| Compound | Space group | System | experimental value | Method | Remark | Result |
|---|---|---|---|---|---|---|
| rhombohedral Mg2Sc3SbS8 | R-3m | - | - | HSE06 | - | heat of formation -1.64 eV atom⁻¹ |
| tetragonal Ta4CN4 | I4/m | - | - | r2SCAN | - | magnetization M 0.00 μB per atom |
| CuAlO2 | P63/mmc | - | CuAlO2 (R-3m): volume 10.04 Å³/atom (diffraction) | r²SCAN+U | - | atomic volume 9.9 Å³/atom |
| trigonal Be7SnTe8 | P3m1 | - | - | PBEsol | - | heat of formation -0.30 eV atom⁻¹ |
| CsZnInAs2 | C2/m | - | - | HSE06, with r²SCAN's spin-orbit correction | - | computed absorber energy bandgap (Eg) in the photodiode 0.81 eV |
| trirutile Ta2VO6 | - | temperature: 300, grain: 50, mass of: Ta, mass: 51.0 | - | Boltzmann equation in r²SCAN+U, with Ta's mass set to 51 | - | mean phonon Γ/ω at 300 K (r2SCAN+U BTE, atomic mass of one species altered) 2.56 %; coherence fraction κC/κL at 300 K (r2SCAN+U, BTE, one element's mass changed) 6.86 %; relative contribution of four-phonon processes to the scattering of heat-carrying modes at 300 K, from the r²SCAN+U Boltzmann transport equation with the atomic mass of one element modified 9.6 %; Λ50 at 300 K (phonon BTE, r2SCAN+U, mass of one element changed) 34.1 nm |
| orthorhombic Ca3AlSb3 | Pnma | - | density 4.14 g/cm³ (theoretical density from unit cell) | r²SCAN+rVV10 | - | volumetric mass density 4.15 g/cm3; energy above the lowest-energy combination of other phases -13 meV/atom; cohesive energy of the solid 3.70 eV atom⁻¹ |
| hexagonal La7Pt3 | P6_3mc | - | - | r2SCAN | - | modulus of rigidity (G) 14 GPa; modulus of elasticity 39 GPa |
| β-boron trioxide | - | temperature: 300, bands: hse06, carriers: electrons, doping: 19 | - | r²SCAN's bands fitted to HSE06's (with spin-orbit coupling) | - | band-gap energy of the bands employed, from HSE06 with spin-orbit coupling (SOC) 10.63 eV |
| orthorhombic K2NaTeSe2Cl(031) | Amm2 | - | - | r²SCAN+rVV10 | - | γ_surf 0.41 J/m² |
| trigonal GaSiTe2 | P3m1 | - | - | r²SCAN+D4 | - | volumetric mass density 5.01 g/cm3; energy above the lowest-energy combination of other phases 309 meV/atom; DOS at EF 0.49 per eV per atom |
| hexagonal HfBeGe(11-20) | P-6m2 | - | - | PBEsol | - | γ_surf 2.23 J/m² |
| rhombohedral sodium hexafluorochromate(III) | R-3 | - | - | HSE06 | - | computed band-gap energy 6.02 eV |
| tetragonal HgGeSb2 | I-42d | - | - | r²SCAN+rVV10 | - | volumetric mass density 6.92 g/cm3; energy above the lowest-energy combination of other phases 97 meV/atom; cohesive energy of the solid 2.50 eV atom⁻¹; DOS at EF 0.02 per eV per atom |
| cubic ScHf3Os4 | Im-3m | - | - | r2SCAN | - | atomic volume 16.9 Å³/atom |
| rhombohedral KSr2As | R-3m | - | - | r²SCAN+rVV10 | the magnetic order is undecided | magnetization M 0.15 μB per atom |